First-principles data

## VO2 (vanadium dioxide), (100)-oriented film, t ≈ 9 Å, outermost O atoms replaced with Se
AM05 results
net moment: 0.35 μB/atom

## Pb3HfZrTiO9 [P3m1]
WC results
hole mass (harmonic mean over directions): 0.680 m_e

## ordered In0.6Ga0.2Al0.2P0.4As0.6 [Cm, No. 8]
PBEsol results
hole mass (harmonic mean over directions): 0.347 m_e
energy of mixing from In4AlP2As3 and Ga4AlP2As3 in the Cm structure: 6.829 meV/atom

## ordered W0.5Mo0.5Se2 [P-3m1, No. 164], neutral Se on the Mo site, 36-atom supercell, referenced to the pure elements
PET-OMAD-S+D3(BJ) (machine-learned potential) results
defect formation energy: 4.55 eV

## AlSb (aluminum antimonide), (110) face, 17.6 Å thick film
HSE06@PBE results
ionization energy: 5.13 eV
lab value: ionisation energy 5.22 eV (single crystal, (110) face, 2e+17 carriers per cm³, 300 K, p-type, photoemission threshold)

## LiInSe2 [Pna21], (010) surface, 4.3 Å film
PBE results
calculated smallest direct gap: 2.250 eV
lab value: bulk LiInSe2 (orthorhombic, Pna21): band gap 2.86 eV (direct)

## LaAu3 intermetallic, (0001)-oriented film, t ≈ 7 Å, outermost La atoms replaced with Ag
PBEsol results
work function: 4.91 eV

## RuNiGe2 [P21/m], (001) surface, 18.9 Å film
PBE results
remark: doubtful: it includes the strain energy of another functional's geometry
surface energy: 1.50 J/m2

## CoPd intermetallic [P6_3/mmc, No. 194], (10-10) face, 6.9 Å thick film
PBEsol results
work function: 5.10 eV

## millerite (nickel(II) sulfide) [R3m, No. 160], (11-20) face, 4.7 Å thick film
r2SCAN results
density of states within about 0.2 eV of the Fermi level: 0.653 states/eV per atom

## ordered Cd0.5Zn0.5S0.5Se0.5 [P3m1, No. 156], (11-20) face, 6.1 Å thick film
PBE results
electron affinity: 3.94 eV

## TlTaS3 [Pnma], (010) surface, 3.5 Å film
rev-vdW-DF2 results
remark: doubtful: it includes the strain energy of another functional's geometry
surface energy: 0.36 J/m2

## cobalt nickel boride CoNiB2 [Amm2, No. 38], C replacing B (next to 2 B), C doping level: 25%
PBEsol results
remark: doubtful: the average over energy may be far from the value at the Fermi level itself, and can even change the other way
density of states within about 0.4 eV of the Fermi level: 0.482 states/eV per atom

## BaGeScSi [Amm2, No. 38], (010) face, 8.5 Å thick film
PBE results
surface energy: 0.95 J/m2

## Co9Pd5 intermetallic [P3m1, No. 156], Fe replacing Co (site 4 of 9), Fe doping level: 3.7%
PBEsol results
lattice constant a: 2.604 Å
lattice constant c: 28.93 Å
mean distance from the doped site to its 12 nearest neighbours: 2.561 Å
change in volume per atom: 0.064 %

## ordered Ga0.2Al0.8, (001)-oriented film, t_film ≈ 12 Å, surface ∥ parent {311}_cubic
optB88-vdW results
calculated band gap: 0.00 eV

## B3 aluminum phosphide
PET-MAD-S 1.6 (machine-learned potential) results
volume: 20.5 Å³/atom

## MgO, (0001) film, about 11 Å thick
LDA results
electron affinity: 2.30 eV

## HfZr2VSe8 [C2/m]
PBE+D3(BJ) results
energy of formation: -1.14 eV/atom

## 1T-vanadium ditelluride [P-3m1, No. 164], 2D form, number of layers: 5
PBE+D3(BJ) results
work function: 4.60 eV
lab value: VTe2 (P-3m1): work function 4.7 eV (film, 1 layer, (001) face, 300 K, synchrotron photoemission)

## ordered Cd0.5Zn0.5O [P3m1, No. 156], (11-20) face, 10.1 Å thick film
PBEsol results
mean distance to the nearest neighbour: 1.987 Å
distance between the film's outermost nuclei: 8.928 Å
shortest distance between two atoms: 1.867 Å

## HfZrSe4 [C2/m], sheet, 2 layers
PBEsol results
hole mass (harmonic mean over directions): 0.171 m_e

## β-tin-type InSb [I-4m2]
LDA results
density of states within about 0.2 eV of the Fermi level: 0.407 states/eV per atom
mean Fermi velocity: 11.97 10⁵ m/s

## ordered ZnS0.2Se0.6Te0.2 [Imm2, No. 44], (010) face, 4.0 Å thick film
PBE results
remark: doubtful: it includes the strain energy of another functional's geometry
surface energy: 0.31 J/m2

## ordered AlP0.5As0.5 [R3m, No. 160], -1.2% biaxial epitaxial strain on (0001), i.e. {111} referred to the cubic parent cell
PBEsol results
lattice constant a: 3.894 Å
lattice constant c: 19.43 Å

## W2TeSe3 [P3m1]
HSE06@PBE results
calculated band gap: 1.29 eV

## titanium hydride Ti4H5 [P-42m, No. 111], neutral H vacancy (site 2 of 3), H-rich case, periodic cell with 36 atoms
MACE-MPA-0 (machine-learned potential) results
defect formation energy: 1.05 eV

## InBi (indium bismuthide) [P4/nmm, No. 129], (100) face, 12.4 Å thick film
PW91 results
density of states within about 0.2 eV of the Fermi level: 0.567 states/eV per atom

## calcium zirconium silicide CaZrSi2 [Amm2, No. 38], (010) face, 8.2 Å thick film
PBE results
surface energy: 1.50 J/m2

## 2H-tin disulfide [P-3m1, No. 164], 2D form, number of layers: 4
rVV10 results
cleavage energy: 0.36 J/m2

## Cd4Hg2SSe5 [P3m1, No. 156]
PBEsol results
bulk modulus: 53 GPa

## galena (lead sulfide)
rSCAN results
longitudinal speed of sound in a polycrystal: 3.726 km/s
transverse speed of sound in a polycrystal: 2.098 km/s
elastic Debye temperature: 233.2 K
lab value: longitudinal speed of sound 3460 m/s (NaCl type), transverse speed of sound 1910 m/s (NaCl type), Debye temperature 227 K (cubic, single crystal)